Computed values

Calculations on zirconium silicon sulfide (ZrSiS) [#129] with HSE06 yield a computed E_gap of 0.00 eV. As measured, it has a band gap of 0 eV (tetragonal layered, metallic, no gap).
Calculations on a thin film exposing the (100) face of sodium iron arsenide (NaFeAs) (ca. 8 Å thick, in the ordered crystal's own setting, outermost As sites occupied by Sn) with PBE yield a computed E_gap of 0.00 eV.
Calculations on B20 RuGe [#198] with PBEsol (remark: doubtful: the gap is so narrow that the bands may be crossed or inverted) yield a computed E_gap of 0.14 eV. In experiments on it, the band gap is 0.15 eV (B20 cubic, ceramic, electrical resistivity).
With r²SCAN, we obtain for strontiofluorite (strontium difluoride) a computed E_gap of 7.56 eV.
With LDA, we obtain for NaSnN [#186] a computed E_gap of 1.11 eV.
Calculations on the (110) surface of MgO [Fm-3m] (11.9 Å film) with PBE yield a computed E_gap of 2.09 eV. As measured, bulk MgO (Fm-3m) has a band gap of 7.83 eV.
Calculations on spinel magnesium indate with PBEsol yield a computed E_gap of 1.74 eV.
With PBE0@PBE, we obtain for MoSSe [#6] a computed E_gap of 1.79 eV. Experimentally, MoSSe (P3m1) has an optical gap of 1.78 eV (film, 1 layer, 0 K, photoluminescence of the neutral exciton).
Calculations on the (100) surface of InGaAl2N4 [I-4] (4.5 Å film) with r²SCAN yield a computed E_gap of 1.15 eV.
With PBEsol, we obtain for SrPbNiWO6 [F-43m] a computed E_gap of 0.92 eV.
With PBEsol, we obtain for Pt₃NiSi₄(010) [#11] (5.3 Å slab) a computed E_gap of 0.00 eV.
With HSE06, we obtain for an isolated sheet of In₆TeS₅ a computed E_gap of 2.50 eV.